DFT results

## In3Al3As4P2 in Cm, at 1.5 GPa
PBEsol results
volume per atom: 23.9 Å^3/atom

## CsCdSbP2 in C2/m
PET-MAD-S 1.6 (machine-learned potential) results
wavenumber of the lowest-lying optical phonon at the Brillouin zone centre (negative if imaginary): 43.94 cm-1

## BaAl2HfO6 in R32
MS1 results
hole effective mass (harmonic mean over directions): 1.039 mₑ

## MgIn2CdCl6 in R3
PBEsol results
volume per atom: 25.2 Å^3/atom

## A-type lanthanum oxide, +1.5% shear strain between [1-100] and [0001]
optB88-vdW results
remark: doubtful
hole effective mass (harmonic mean over directions): 1.673 mₑ

## TlOBr in Pmmn
SCAN results
calculated minimum direct energy gap: 1.095 eV

## CaFe2C2 in I4/mmm, at 2 GPa
r2SCAN results
near-Fermi-level density of states (DOS, window half-width ≈ 0.2 eV): 0.498 states/eV per atom

## Hf2Ag in Cmmm
PBEsol+SOC results
near-Fermi-level density of states (DOS, window half-width ≈ 0.2 eV): 1.244 states/eV per atom

## nickel orthosilicate spinel, -0.5% uniaxial strain along [111]
WC results
maximum local spin moment: 1.559 μB
observed: Ni2SiO4 (Pnma): ordered moment 2.08 μB (for Ni, the larger of two sites' moments, at 2 K, by neutron diffraction, on a powder)

## AlMo in C2/m
PBEsol+SOC results
volume per atom: 15.0 Å^3/atom

## Pd12AuSn3 in P4/mmm, -2% uniaxial strain along [001]
PET-OMat-S (machine-learned potential) results
volume per atom: 16.3 Å^3/atom

## Ba2IrPdO6 in Fm-3m
mBEEF results
volume per atom: 13.7 Å^3/atom